Computed values

hexagonal Ti3Nb2Sn3 [P6_3/mcm] | LDA | cell volume per atom 18.8 Å3/atom
tetragonal Tm5Pd2Sb [I4/mcm] | r2SCAN | cell volume per atom 24.2 Å3/atom
orthorhombic TbMgNi [Cmcm] | PBEsol | cell volume per atom 20.6 Å3/atom
monoclinic RbSiHS [P2_1/m] | r2SCAN+rVV10 | cell volume per atom 22.9 Å3/atom
orthorhombic ErRhGa [Pnma] | r2SCAN | cell volume per atom 18.3 Å3/atom
φ-AgIn2 [I4/mcm] | PBE | cell volume per atom 23.4 Å3/atom; vs experimental value: volume = 22.17 Å³/atom (diffraction)
tetragonal ScPdAu2 [P4/mmm] | PBEsol | cell volume per atom 16.8 Å3/atom
cubic Mg2CuIn [Fm-3m] | r2SCAN | cell volume per atom 18.6 Å3/atom
ZrSe2 [P63/mmc] | optB86b-vdW | cell volume per atom 27.6 Å3/atom
hexagonal CaHoAl6 [P-6m2] | r2SCAN | cell volume per atom 19.9 Å3/atom
orthorhombic Fe3GaAlB3 [Cmcm] | r2SCAN | cell volume per atom 9.8 Å3/atom
monoclinic lithium metaphosphate (LiPO3) [Cc] | r2SCAN+rVV10 | cell volume per atom 13.5 Å3/atom; vs experimental value: LiPO3 (P21/c): volume = 11.91 Å³/atom (diffraction)
Y3Mo2Si3 [P63/mcm] | r2SCAN | cell volume per atom 19.2 Å3/atom
Ir4GaAl3 [I4/mmm] | r2SCAN | cell volume per atom 13.5 Å3/atom
hexagonal iridium monosilicide (IrSi) [P6_3/mmc] | PBE | cell volume per atom 15.2 Å3/atom; vs experimental value: IrSi (Pnma): volume = 13.99 Å³/atom (diffraction)
cubic sodium hexafluoroscandate (Na3ScF6) [Fm-3m] | r2SCAN | cell volume per atom 14.2 Å3/atom; vs experimental value: Na3ScF6 (P21/c): volume = 13.20 Å³/atom (diffraction)